Hf3CN2 (space group No. 164), (0001) biaxial strain, ε = +0.8%
functional: PBE
atomic volume: 12.2 A^3/atom

orthorhombic PtSi (space group No. 62), [010] axis strained uniaxially by +1%
functional: revPBE
near-Fermi-level density of states (DOS, window half-width ≈ 0.2 eV): 0.226 states/eV per atom

Ga2S2Se (space group No. 164), using the Sc2S2Se cell parameters
functional: PBE+D3(BJ)
near-Fermi-level density of states (DOS, window half-width ≈ 0.2 eV): 0.475 states/eV per atom

zinc blende AgBr
functional: GFN1-xTB (tight binding)
Poisson's ratio νH in the Hill approximation: 0.429
longitudinal sound velocity vl (polycrystalline): 3.022 km/s
aggregate shear-wave velocity VS: 1.065 km/s
θD from the mean sound velocity: 114.0 K
experiment: AgBr (Fm-3m): Poisson's ratio = 0.399, longitudinal speed of sound = 3.06 km/s (low temperature, LA phonon velocity near zone centre), Debye temperature = 140 K (calorimetric, fit at T near theta/2)

ordered Ge0.25Si0.75 (space group No. 160)
functional: revTPSS
theoretical bandgap: 0.47 eV

In2NAs (space group No. 160), (0001) biaxial strain, ε = -2%
functional: PBEsol
near-Fermi-level density of states (DOS, window half-width ≈ 0.2 eV): 0.212 states/eV per atom
mean Fermi speed: 3.686 10⁵ m/s

MoSSe (space group No. 187), -2.25% biaxial strain parallel to (0001), zero out-of-plane strain
functional: HSE06
theoretical bandgap: 1.28 eV
experiment: MoSSe (P3m1): optical gap = 1.78 eV (film, 1 layer, 0 K, photoluminescence of the neutral exciton)

ordered Mg0.5Zn0.5HfO3 (space group No. 146), (11-20) biaxial strain, ε = +0.5%
functional: r2SCAN
atomic volume: 11.4 A^3/atom

Sn2GaY2As (space group No. 38), [100] axis strained uniaxially by -1.6%
functional: PBE
near-Fermi-level density of states (DOS, window half-width ≈ 0.2 eV): 0.386 states/eV per atom
stress along the uniaxial loading direction (positive for tension): -1.739 GPa

CoPdB (space group No. 69)
functional: PBEsol
theoretical bandgap: 0.00 eV

ordered CaCl0.4Br1.6 (space group No. 85)
functional: PBEsol
ΔEf: -2.23 eV/atom

ordered Sc0.5Al0.5N (space group No. 123)
functional: GW (G0W0 from PBE)
theoretical bandgap: 1.85 eV

AgHfGe (space group No. 139)
functional: PET-MAD-S 1.6 (machine-learned potential)
softest optical mode frequency at q = 0 (negative if unstable): 67.29 cm^-1

Cs2S3 (space group No. 36), (010) biaxial strain, ε = -1%
functional: PBEsol
largest S–ligand distance in the first coordination shell: 2.090 Å
ε⊥ (normal to the (010) plane): 0.985 %

AgHf2 (space group No. 63)
functional: MS2
remark: doubtful: it includes the strain energy of another functional's geometry
energy difference ΔE with respect to the I4/mmm ordered configuration: 198.3 meV atom⁻¹

rhombohedral Sb (space group No. 166), [11-20] axis strained uniaxially by +0.5%
functional: PBEsol
remark: doubtful
near-Fermi-level density of states (DOS, window half-width ≈ 0.2 eV): 0.085 states/eV per atom

Al3As2Sb (space group No. 156)
functional: PBEsol
single-crystal elastic constant C13: 32.81 GPa
single-crystal elastic constant C33: 134.1 GPa
single-crystal elastic constant C44: 26.86 GPa

NbScO4 (space group No. 115)
functional: PBEsol
theoretical bandgap: 1.78 eV
experiment: NbScO4 (P2/c): optical gap = 4.8 eV (from a fit with excitons, not a Tauc plot, at room temperature, by diffuse reflectance, on a powder)

Na3MnCPO7 (space group P21/m)
functional: PBE0
theoretical bandgap: 5.19 eV

L10 ZnPt, +1% biaxial strain parallel to (001), zero out-of-plane strain
functional: PBE
theoretical bandgap: 0.00 eV

Co2Bi2Rb2O7 (space group No. 12)
functional: PBE+U
maximum atom-resolved spin moment: 2.940 μB

B1 TaC
functional: PBEsol
bulk modulus: 351 GPa
experiment: bulk modulus = 330 GPa

ordered MgSn0.5Ge0.5O3 (space group No. 146)
functional: MACE-MPA-0 (machine-learned potential)
polycrystalline shear modulus in the Voigt-Reuss-Hill approximation: 80.55 GPa
Young's modulus E in the Hill approximation: 205.0 GPa
single-crystal elastic constant C11: 297.1 GPa
single-crystal elastic constant C12: 119.9 GPa
single-crystal elastic constant C13: 75.04 GPa
single-crystal elastic constant C33: 235.1 GPa

KScSn2O6 (space group Amm2)
functional: SevenNet-0+D3(BJ) (machine-learned potential)
softest optical mode frequency at q = 0 (negative if unstable): 37.92 cm^-1